Calculated properties

formula & space group & theory & result & measured \\
\hline
Be1 N4 Si2 Zn1 & No. 82 & HSE & Heyd–Scuseria–Ernzerhof (HSE06) bulk modulus B 226 GPa; shear modulus (HSE06) 151 GPa; HSE06 Young's modulus 370 GPa & - \\
Cu2 In2 S5 Zn1 & No. 8 & HSE & Heyd–Scuseria–Ernzerhof (HSE06) bulk modulus B 68.6 GPa; shear modulus (HSE06) 28 GPa; HSE06 Young's modulus 75 GPa & - \\
Nb1 O4 Tl1 & No. 13 & HSE & Heyd–Scuseria–Ernzerhof (HSE06) bulk modulus B 157.5 GPa; shear modulus (HSE06) 49 GPa; HSE06 Young's modulus 133 GPa & - \\
Ag1 Cu1 Ge1 Te4 Zn1 & No. 82 & HSE & Heyd–Scuseria–Ernzerhof (HSE06) bulk modulus B 47 GPa; shear modulus (HSE06) 21 GPa; HSE06 Young's modulus 55 GPa & - \\
Mg5 S1 Se4 & No. 71 & HSE & Heyd–Scuseria–Ernzerhof (HSE06) bulk modulus B 68.2 GPa; shear modulus (HSE06) 47 GPa; HSE06 Young's modulus 115 GPa & - \\
Hg1 O6 Pt1 Te1 & No. 163 & HSE & Heyd–Scuseria–Ernzerhof (HSE06) bulk modulus B 129 GPa; shear modulus (HSE06) 36 GPa; HSE06 Young's modulus 99 GPa & - \\
ScCo3SiC & P6/mmm & HSE & Heyd–Scuseria–Ernzerhof (HSE06) bulk modulus B 236 GPa; shear modulus (HSE06) 135.5 GPa; HSE06 Young's modulus 341 GPa & - \\
O2 Po1 & No. 225 & HSE & Heyd–Scuseria–Ernzerhof (HSE06) bulk modulus B 196 GPa; shear modulus (HSE06) 88.2 GPa; HSE06 Young's modulus 230 GPa & - \\
defect chalcopyrite ZnGa$_{2}$Te$_{4}$ & - & HSE06+D3 & Heyd–Scuseria–Ernzerhof (HSE06) bulk modulus B 40 GPa; shear modulus (HSE06) 25 GPa; HSE06 Young's modulus 62 GPa; mean sound velocity v$_{m}$ 2.291 km s⁻¹; minimum single-crystal shear modulus G$_{min}$ 15.5 GPa & ZnGa2Te4 (alloy, I-42m): bulk modulus 39.8 GPa (295 K, diamond-anvil X-ray diffraction to 12.1 GPa) \\
Nb$_{2}$BS MAX phase & - & HSE & Heyd–Scuseria–Ernzerhof (HSE06) bulk modulus B 203 GPa; shear modulus (HSE06) 135 GPa; HSE06 Young's modulus 331 GPa & - \\
Mg1 O6 Ti2 Zn1 & No. 146 & HSE & Heyd–Scuseria–Ernzerhof (HSE06) bulk modulus B 185.6 GPa; shear modulus (HSE06) 80 GPa; HSE06 Young's modulus 210 GPa & - \\
TiGeO4 & Cmmm & HSE & Heyd–Scuseria–Ernzerhof (HSE06) bulk modulus B 245 GPa; shear modulus (HSE06) 138.2 GPa; HSE06 Young's modulus 349 GPa & - \\